DFT results

Formula; Space group; System; Method; Remark; Cell volume per atom [Å³/atom]; observed
LaNi4Ag; F-43m; -; HSE06; -; 14.8; -
RhPdNi2Ga2; P4mm; -; PBEsol; -; 13.0; -
Ag2Se; Pn-3m; -; PET-OMAD-S (machine-learned potential); -; 29.2; Ag2Se (P212121): volume 19.86 Å³/atom (290 K, diffraction)
FeRhO4; I4_1md; -; r²SCAN; doubtful; 9.6; -
antiperovskite Ca3SnO; Pm-3m; +0.75% uniaxial strain along [111]; HSE12s; -; 22.7; unstrained Ca3SnO (Pm-3m): volume 22.59 Å³/atom (diffraction)
ZrMn2Pd9; P4/mmm; -; PBEsol; -; 14.8; -
C16H4Cl4N4; P-1; -; CHGNet 0.3.0+D3(BJ) (machine-learned potential); -; 12.0; volume 12.89 Å³/atom (296 K, diffraction)
SrCaZr2O6; Pmn21; -; r²SCAN; -; 13.5; -
Fe2Co3Cu3; P-4m2; +1% uniaxial strain along [110]; EAM (force field); -; 11.6; -
AlAgF6; R-3; -; SevenNet-0 (machine-learned potential); -; 13.3; -
ScNiPd3In; R3m; -; PBEsol; -; 15.9; -
IrPtPdSi3; P4mm; at 20 GPa; MACE-MPA-0 (machine-learned potential); -; 12.9; -